LDA gives omeiite (OsAs2) (Pnnm) (+1.5% biaxial strain in the (010) plane, other dimensions held) a lowest optical phonon at the zone centre (negative if imaginary) of 126.3 cm⁻¹. PBE predicts that 19H-silicon carbide (-2.4% biaxial strain in the (0001) plane) has a volume of 10.0 Å³/atom. Measurements on unstrained SiC (P3m1) find a volume of 10.34 Å³/atom (diffraction). PBE gives CoNiCu2 (P3m1) (-2.4% biaxial strain in the (0001) plane) a calculated band gap of 0.00 eV. PBEsol predicts that Pb2BiNbO6 (P4/mmm) has a volume of 15.0 Å³/atom. PBEsol predicts that ZrWN2 (P-6m2) (+2% uniaxial strain along [0001]) has a volume of 10.9 Å³/atom. PBE0@PBE predicts that LiBrF6 (R-3) has a calculated smallest direct gap of 5.802 eV. r²SCAN predicts that Pb2HfTiO6 (I4mm) (+2% biaxial strain in the (100) plane) has a volume of 13.6 Å³/atom. PBEsol gives MgZnGe2O6 (R3) (on the lattice of MgZnSn2O6) a shear modulus (Hill average) of 31.44 GPa, a Young's modulus (Hill average) of 67.52 GPa, an elastic constant C11 of 191.1 GPa, an elastic constant C12 of 68.02 GPa and an elastic constant C13 of -21.38 GPa. PBE gives ordered CdS0.5Se0.5 (R3m) (+1% biaxial strain in the (0001) plane) a hole mass (harmonic mean over directions) of 0.229 m_e, an energy relative to the unstrained cell of 1.183 meV/atom and a mean in-plane stress, positive in tension of 0.833 GPa. PET-MAD-S 1.6 (machine-learned potential) predicts that In3GaP3As (Pmm2) has a formation energy of -0.39 eV/atom. r2SCAN+D3(BJ) predicts that CuGaI4 (P2/m) has a shortest distance from Cu to its first shell of neighbours of 2.818 Å and a longest distance from Cu to its first shell of neighbours of 2.825 Å. PBE gives magnesium metastannate (MgSnO3) (R3m) a volume of 13.9 Å³/atom.